Calculated properties

[HSE06] Zn7S3Te4 (Imm2, orthorhombic), under +3% shear between [001] and [100]: calculated smallest direct gap = 1.548 eV, energy relative to the unstrained cell = 2.529 meV/atom, shear stress = 1.087 GPa
[HISS] ordered ZrS0.5Se0.5Te (R3m, rhombohedral): calculated smallest direct gap = 1.502 eV
[HSE06+D3(BJ)] Bi2S2Se (R-3m, rhombohedral), +0.8% strain applied along the [1-100] axis: calculated smallest direct gap = 1.186 eV, energy relative to the unstrained cell = 0.363 meV/atom, uniaxial stress, positive in tension = 0.571 GPa
[GAM] NaSrAt3 (P63/mmc, hexagonal), at 3 GPa: calculated smallest direct gap = 1.492 eV
[r2SCAN] half-Heusler ScAuSn (F-43m, cubic), -2% strain applied along the [001] axis (remark: doubtful: the gap is so narrow that the bands may be crossed or inverted): calculated smallest direct gap = 1.417 eV
[CAM-B3LYP] Li2NaInCl6 (R3), -2.4% biaxial strain in the (10-10) plane: calculated smallest direct gap = 8.103 eV, energy relative to the unstrained cell = 3.593 meV/atom, mean in-plane stress, positive in tension = -1.120 GPa
[HSE06] Al3PSb2 (P3m1, trigonal): calculated smallest direct gap = 0.916 eV
[r2SCAN+D4] wurtz-kesterite CZSiS, -1.5% isotropic strain within the (001) plane: calculated smallest direct gap = 2.234 eV; vs experiment: unstrained Cu2ZnSiS4 (wurtz-stannite, Pmn21): smallest direct gap 3.32 eV (300 K)
[HSE06] Cu2GeS3 (Imm2), +2.4% uniaxial strain along [001], other dimensions held (remark: doubtful): calculated smallest direct gap = 0.728 eV; vs experiment: unstrained Cu2GeS3 (Cc): band gap 1.59 eV (exciton photoluminescence)
[r2SCAN+D3(BJ)] selenious anhydride (P42/mbc, tetragonal): calculated smallest direct gap = 4.317 eV
[HSE06] ordered In0.5Al0.5P0.75Sb0.25 (Cm, monoclinic), lattice fixed to that of In2Al2As3Sb: calculated smallest direct gap = 1.107 eV
[HSE06+D3(BJ)] ordered WSe1.25S0.25Te0.5 (P1, triclinic): calculated smallest direct gap = 1.641 eV